{"compound": "InAl3P2Sb2", "space_group": "Pm", "method": "MACE-MPA-0 (machine-learned potential)", "Hill shear modulus [GPa]": 28.20, "Young's modulus (Voigt–Reuss–Hill average) [GPa]": 73.94}
{"compound": "W3Fe", "space_group": "R-3m", "method": "PET-OMat-S (machine-learned potential)", "Hill shear modulus [GPa]": 114.6, "Young's modulus (Voigt–Reuss–Hill average) [GPa]": 302.6, "single-crystal elastic constant C11 [GPa]": 428.2, "single-crystal elastic constant C12 [GPa]": 191.2, "single-crystal elastic constant C13 [GPa]": 203.3, "single-crystal elastic constant C33 [GPa]": 476.6}
{"compound": "V5P4Br4", "space_group": "Cm", "method": "MACE-MPA-0 (machine-learned potential)", "Hill shear modulus [GPa]": 18.72, "Young's modulus (Voigt–Reuss–Hill average) [GPa]": 45.75}
{"compound": "Pd3Fe", "space_group": "C2/m", "method": "MACE-MPA-0 (machine-learned potential)", "Hill shear modulus [GPa]": 61.06, "Young's modulus (Voigt–Reuss–Hill average) [GPa]": 163.0, "VRH Poisson's ratio": 0.335, "longitudinal wave velocity of the polycrystalline aggregate [km/s]": 4.838, "transverse elastic wave velocity in the polycrystal [km/s]": 2.413, "Debye temperature from elastic wave velocities [K]": 327.9}
{"compound": "CsZnF3", "space_group": "Pm-3m", "method": "PET-MAD-S 1.6 (machine-learned potential)", "Hill shear modulus [GPa]": 35.45, "Young's modulus (Voigt–Reuss–Hill average) [GPa]": 92.03, "single-crystal elastic constant C11 [GPa]": 107.0, "single-crystal elastic constant C12 [GPa]": 60.35, "single-crystal elastic constant C44 [GPa]": 46.91, "VRH Poisson's ratio": 0.298}
{"compound": "HfTiRuN3", "space_group": "P3m1", "method": "PET-OMAD-S (machine-learned potential)", "Hill shear modulus [GPa]": 155.4, "Young's modulus (Voigt–Reuss–Hill average) [GPa]": 388.4, "single-crystal elastic constant C11 [GPa]": 507.9, "single-crystal elastic constant C12 [GPa]": 164.7, "single-crystal elastic constant C13 [GPa]": 158.7, "single-crystal elastic constant C33 [GPa]": 372.8}
{"compound": "B2 CoAl", "space_group": "Pm-3m", "method": "PET-OMat-S (machine-learned potential)", "Hill shear modulus [GPa]": 101.8, "Young's modulus (Voigt–Reuss–Hill average) [GPa]": 256.0, "measured": "Young's modulus 294 GPa (B2)"}
{"compound": "Hf2W3N5", "space_group": "I4/mmm", "method": "MACE-MPA-0 (machine-learned potential)", "Hill shear modulus [GPa]": 79.45, "Young's modulus (Voigt–Reuss–Hill average) [GPa]": 218.8, "single-crystal elastic constant C11 [GPa]": 485.5, "single-crystal elastic constant C12 [GPa]": 321.0, "single-crystal elastic constant C13 [GPa]": 178.9, "single-crystal elastic constant C33 [GPa]": 401.6}
{"compound": "P2Se3 (diphosphorus triselenide)", "space_group": "R-3m", "method": "PBE+D3(BJ)", "Hill shear modulus [GPa]": 33.43, "Young's modulus (Voigt–Reuss–Hill average) [GPa]": 81.27, "single-crystal elastic constant C11 [GPa]": 140.9, "single-crystal elastic constant C12 [GPa]": 29.88, "single-crystal elastic constant C13 [GPa]": 23.44, "single-crystal elastic constant C33 [GPa]": 48.75}
{"compound": "HfGeO4", "space_group": "Pmn21", "method": "CHGNet 0.3.0 (machine-learned potential)", "Hill shear modulus [GPa]": 81.15, "Young's modulus (Voigt–Reuss–Hill average) [GPa]": 215.4, "VRH Poisson's ratio": 0.327, "longitudinal wave velocity of the polycrystalline aggregate [km/s]": 6.370, "transverse elastic wave velocity in the polycrystal [km/s]": 3.229, "Debye temperature from elastic wave velocities [K]": 481.5}
{"compound": "NaAu2N", "space_group": "P4/mmm", "method": "RPBE", "remark": "doubtful", "Hill shear modulus [GPa]": 18.99, "Young's modulus (Voigt–Reuss–Hill average) [GPa]": 50.92, "single-crystal elastic constant C11 [GPa]": 148.9, "single-crystal elastic constant C12 [GPa]": 70.60, "single-crystal elastic constant C13 [GPa]": 9.63, "single-crystal elastic constant C33 [GPa]": 66.99}
{"compound": "Hf2ZrMoN4", "space_group": "P3m1", "method": "PET-OMAD-S (machine-learned potential)", "Hill shear modulus [GPa]": 128.5, "Young's modulus (Voigt–Reuss–Hill average) [GPa]": 330.3, "single-crystal elastic constant C11 [GPa]": 391.3, "single-crystal elastic constant C12 [GPa]": 131.4, "single-crystal elastic constant C13 [GPa]": 196.1, "single-crystal elastic constant C33 [GPa]": 524.0}
{"compound": "Ta6CN5", "space_group": "P2/m", "method": "PET-MAD-S 1.6 (machine-learned potential)", "Hill shear modulus [GPa]": 90.84, "Young's modulus (Voigt–Reuss–Hill average) [GPa]": 244.1, "VRH Poisson's ratio": 0.344, "longitudinal wave velocity of the polycrystalline aggregate [km/s]": 5.053, "transverse elastic wave velocity in the polycrystal [km/s]": 2.466, "Debye temperature from elastic wave velocities [K]": 372.9}
{"compound": "InB3Al2N6", "space_group": "P3m1", "method": "PET-OMAD-S (machine-learned potential)", "Hill shear modulus [GPa]": 108.1, "Young's modulus (Voigt–Reuss–Hill average) [GPa]": 279.4, "single-crystal elastic constant C11 [GPa]": 330.7, "single-crystal elastic constant C12 [GPa]": 177.6, "single-crystal elastic constant C13 [GPa]": 104.8, "single-crystal elastic constant C33 [GPa]": 617.4}
{"compound": "SiCO4", "space_group": "Cc", "method": "SevenNet-l3i5 (machine-learned potential)", "Hill shear modulus [GPa]": 47.14, "Young's modulus (Voigt–Reuss–Hill average) [GPa]": 104.7, "VRH Poisson's ratio": 0.110, "longitudinal wave velocity of the polycrystalline aggregate [km/s]": 6.412, "transverse elastic wave velocity in the polycrystal [km/s]": 4.244, "Debye temperature from elastic wave velocities [K]": 621.5}
{"compound": "TaC", "space_group": "P63/mmc", "method": "MACE-MPA-0 (machine-learned potential)", "Hill shear modulus [GPa]": 67.85, "Young's modulus (Voigt–Reuss–Hill average) [GPa]": 188.5, "single-crystal elastic constant C11 [GPa]": 348.2, "single-crystal elastic constant C12 [GPa]": 307.8, "single-crystal elastic constant C13 [GPa]": 158.3, "single-crystal elastic constant C33 [GPa]": 622.5, "measured": "TaC (Fm-3m): shear modulus 221 GPa, Young's modulus 537 GPa (room-temperature experiment of Brown et al. 1966)"}